Simulation summary

formula, symmetry, method, result, observed
Ra₃PbSe₄, Cmmm, r²SCAN shifted to the HSE06 gap + SOC, refractive index in the long-wavelength limit 2.50; electronic part of the relative permittivity (εel) 6.26; refractive index at 589 nm 2.82; double refraction at long wavelengths 0.047; 589 nm birefringence 0.114; optical absorption edge at 1 μm⁻¹ (direct transitions only) 2.41 eV, -
AcCuTeO₆, P312, r²SCAN shifted to the HSE06 gap, refractive index in the long-wavelength limit 2.06; electronic part of the relative permittivity (εel) 4.25; refractive index at 589 nm 2.18; double refraction at long wavelengths 0.128; 589 nm birefringence 0.192; Abbe coefficient 9.3, -
Na2BaMnCl8, P2/m, r²SCAN+U+rVV10 shifted to the HSE06 gap, refractive index in the long-wavelength limit 2.02; electronic part of the relative permittivity (εel) 4.08; refractive index at 589 nm 2.38; double refraction at long wavelengths 0.096; 589 nm birefringence 0.202; optical absorption edge at 1 μm⁻¹ (direct transitions only) 1.65 eV, -
Ag5Pd2F12, P-1, r²SCAN shifted to the HSE06 gap, refractive index in the long-wavelength limit 2.19; electronic part of the relative permittivity (εel) 4.82; refractive index at 589 nm 3.04; double refraction at long wavelengths 0.302; 589 nm birefringence 1.371; optical absorption edge at 1 μm⁻¹ (direct transitions only) 1.85 eV, -
C₁₀H₁₄N₈NiO₂, C2/m, r²SCAN+rVV10 shifted to the HSE06 gap, refractive index in the long-wavelength limit 1.64; electronic part of the relative permittivity (εel) 2.68; refractive index at 589 nm 1.66; double refraction at long wavelengths 0.219; 589 nm birefringence 0.237; Abbe coefficient 44, -
TiNbO₄, I4₁md, r²SCAN+U shifted to the HSE06 gap, refractive index in the long-wavelength limit 2.45; electronic part of the relative permittivity (εel) 5.99; refractive index at 589 nm 3.05; double refraction at long wavelengths 0.293; 589 nm birefringence 1.281; optical absorption edge at 1 μm⁻¹ (direct transitions only) 1.73 eV, -
CsMo(SO₄)₂, P-3, r²SCAN+U shifted to the HSE06 gap, refractive index in the long-wavelength limit 1.67; electronic part of the relative permittivity (εel) 2.80; refractive index at 589 nm 1.69; double refraction at long wavelengths 0.006; 589 nm birefringence 0.006; Abbe coefficient 47, -
tetragonal BiOBr, P4/nmm, r²SCAN shifted to the HSE06 gap + SOC, refractive index in the long-wavelength limit 2.52; electronic part of the relative permittivity (εel) 6.37; refractive index at 589 nm 2.69; double refraction at long wavelengths 0.243; 589 nm birefringence 0.293; Abbe coefficient 11, "BiOBr (layered BiOBr, P4/nmm): refractive index = 2.2 (nanostructure, at 1550 nm, in the basal plane, spectral ellipsometry)"
CoW₃(PO₄)₆, R3, r²SCAN+U shifted to the HSE06 gap, refractive index in the long-wavelength limit 1.97; electronic part of the relative permittivity (εel) 3.89; refractive index at 589 nm 1.90; double refraction at long wavelengths 0.010; 589 nm birefringence 0.070; optical absorption edge at 1 μm⁻¹ (direct transitions only) 1.32 eV, -
BiCuSnSe₃, P2₁/m, r²SCAN+rVV10 shifted to the HSE06 gap, refractive index in the long-wavelength limit 4.31; electronic part of the relative permittivity (εel) 18.6; refractive index at 589 nm 5.30; double refraction at long wavelengths 0.849; 589 nm birefringence 1.061; optical absorption edge at 1 μm⁻¹ (direct transitions only) 1.33 eV, -
Rb2CaV2O7, P21/c, r²SCAN shifted to the HSE06 gap, refractive index in the long-wavelength limit 1.80; electronic part of the relative permittivity (εel) 3.25; refractive index at 589 nm 1.84; double refraction at long wavelengths 0.082; 589 nm birefringence 0.087; Abbe coefficient 29, -
RbMgVBr₆, C2, r²SCAN+U+rVV10 shifted to the HSE06 gap, refractive index in the long-wavelength limit 1.79; electronic part of the relative permittivity (εel) 3.22; refractive index at 589 nm 1.85; double refraction at long wavelengths 0.030; 589 nm birefringence 0.048; optical absorption edge at 1 μm⁻¹ (direct transitions only) 2.73 eV, -
Pa₂Am₄O₁₁, C2, r²SCAN shifted to the HSE06 gap, refractive index in the long-wavelength limit 2.39; electronic part of the relative permittivity (εel) 5.73; refractive index at 589 nm 2.92; double refraction at long wavelengths 0.046; 589 nm birefringence 0.439; optical absorption edge at 1 μm⁻¹ (direct transitions only) 2.17 eV, -
CaMg30MnO32, P4/mmm, r²SCAN+U shifted to the HSE06 gap, refractive index in the long-wavelength limit 1.71; electronic part of the relative permittivity (εel) 2.92; refractive index at 589 nm 1.73; double refraction at long wavelengths 0.002; 589 nm birefringence 0.002; Abbe coefficient 62, -
Na3Mn2USe6, C2/m, r²SCAN shifted to the HSE06 gap, refractive index in the long-wavelength limit 2.63; electronic part of the relative permittivity (εel) 6.90; refractive index at 589 nm 2.58; double refraction at long wavelengths 0.308; 589 nm birefringence 0.239; optical absorption edge at 1 μm⁻¹ (direct transitions only) 1.52 eV, -
LiTl₄I₅, R-3m, r²SCAN+rVV10 shifted to the HSE06 gap, refractive index in the long-wavelength limit 2.36; electronic part of the relative permittivity (εel) 5.57; refractive index at 589 nm 2.54; double refraction at long wavelengths 0.113; 589 nm birefringence 0.148; optical absorption edge at 1 μm⁻¹ (direct transitions only) 2.84 eV, -